Computed values

Compound & Space group & Case & experiment & Theory & Calculated band gap [eV] \\
\hline
WO$_3$ & P4/nmm & - & WO3 (phase not stated): band gap = 2.8 eV (indirect, approximate) & PBE+SOC & 0.58 \\
CdO & Fm-3m & +1.6% uniaxial strain along [110], other dimensions held & unstrained CdO (rock-salt, Fm-3m): band gap = 0.8 eV (298 K, indirect) & WC & 0.00 \\
Pb2SnTiO6 & Pmm2 & - & - & HSE06 & 3.09 \\
GaAlAsSb & P3m1 & [0001] axis strained uniaxially by -1.6% & - & GW (G₀W₀@PBE) & 0.75 \\
Ge & Fm$\bar{3}$m & P = 1.5 GPa & - & LDA & 0.00 \\
SnSrTi$_2$O$_6$ & P4mm & - & - & r2SCAN & 1.41 \\
B$_2$AsSb & P$\bar{4}$m2 & biaxial ε$_∥$ = +1%, (001) plane & - & HSE06 & 1.42 \\
TlAuNSb & R3m & P = 3 GPa & - & PBEsol & 0.00 \\
Al$_2$Cu & P4/mmm & - & Al2Cu (Al2Cu type, I4/mcm): band gap = 0 eV (a metal, no gap) & AM05 & 0.00 \\
ScNbC$_2$ & R$\bar{3}$m & biaxial ε$_∥$ = -0.5%, (0001) plane & - & PBE & 0.00 \\
ordered In$_{0.25}$Al$_{0.75}$As & R3m & biaxial ε$_∥$ = +1.6%, (0001) plane & - & r2SCAN+D4 & 1.23 \\
ZnPbSn$_2$O$_6$ & Cm & - & - & PBE0@PBE & 3.76 \\
beta-Li$_3$VO$_4$ & - & - & optical gap = 3.87 eV (single crystal, UV-visible transmission edge) & PBEsol+D3(BJ) & 4.02 \\
AgCrP$_2$Se$_6$ & - & ultrathin sheet, uniaxially strained in-plane by +3.6%, normal to a shortest lattice vector, remaining dimensions unchanged & - & LDA & 0.74 \\
WMoC & Pnc2 & [100] axis strained uniaxially by +3% & - & r2SCAN & 0.00 \\
ordered Mg$_{0.5}$Zn$_{0.5}$O & Pm & biaxial ε$_∥$ = +1%, (001) plane & Mg0.5Zn0.5O (alloy): band gap = 4.5 eV (film, metastable solid solution) & LDA & 2.16 \\